{"formula": "Li2SeO4 (lithium selenate)", "sg": "Cmcm, orthorhombic", "case": "lattice parameters set to Li2SO4 values", "xc": "GGA-PBEsol", "remark": "without LO-TO splitting", "top zone-centre optical mode [cm⁻¹]": 923}
{"formula": "ordered Si0.5Ge0.5", "sg": "P-3m1, trigonal", "case": "+4.5% (0001) biaxial strain", "xc": "revPBE", "remark": "without LO-TO splitting", "top zone-centre optical mode [cm⁻¹]": 402, "experiment": "Si0.5Ge0.5 (diamond-type random alloy, Fd-3m): highest zone-centre phonon 490 cm⁻¹ (film, 300 K, Raman scattering)"}
{"formula": "CdCl2 (cadmium dichloride)", "sg": "Pnnm, orthorhombic", "xc": "GGA-PBEsol", "remark": "without LO-TO splitting", "top zone-centre optical mode [cm⁻¹]": 274}
{"formula": "Y-Au-Mg-Sn compound Y2Au2MgSn", "sg": "P3m1, trigonal", "xc": "PET-OMat-S (machine-learned potential)", "remark": "without LO-TO splitting", "top zone-centre optical mode [cm⁻¹]": 252}
{"formula": "MgZnO2", "sg": "P3m1", "case": "+3.6% uniaxial strain along [0001]", "xc": "GGA-PBE", "remark": "without LO-TO splitting", "top zone-centre optical mode [cm⁻¹]": 507}
{"formula": "ZrGeO4 (zirconium orthogermanate)", "sg": "Cmmm, orthorhombic", "xc": "r²SCAN+D3(BJ)", "remark": "without LO-TO splitting", "top zone-centre optical mode [cm⁻¹]": 814, "experiment": "ZrGeO4 (I41/a): highest zone-centre phonon 802 cm⁻¹ (powder, Raman spectroscopy)"}
{"formula": "AuCu2Sn", "sg": "Pmmn", "xc": "PET-OMat-S (machine-learned potential)", "remark": "without LO-TO splitting", "top zone-centre optical mode [cm⁻¹]": 185}
{"formula": "lutetium yttrium aluminum oxide LuYAl2O6", "sg": "R32, rhombohedral", "xc": "SevenNet-l3i5 (machine-learned potential)", "remark": "without LO-TO splitting", "top zone-centre optical mode [cm⁻¹]": 735}
{"formula": "GeSSe", "case": "2D sheet", "xc": "SCAN", "remark": "without LO-TO splitting", "top zone-centre optical mode [cm⁻¹]": 379}
{"formula": "Nb3Si3C5", "sg": "Cm, monoclinic", "xc": "PET-OMat-S (machine-learned potential)", "remark": "without LO-TO splitting", "top zone-centre optical mode [cm⁻¹]": 857}
{"formula": "CuBSe2", "sg": "P3m1, trigonal", "xc": "DFT-LDA", "remark": "without LO-TO splitting", "top zone-centre optical mode [cm⁻¹]": 666}
{"formula": "platinum indium antimonide Pt2InSb", "sg": "Pmn21, orthorhombic", "xc": "PET-OMAD-S (machine-learned potential)", "remark": "without LO-TO splitting", "top zone-centre optical mode [cm⁻¹]": 195}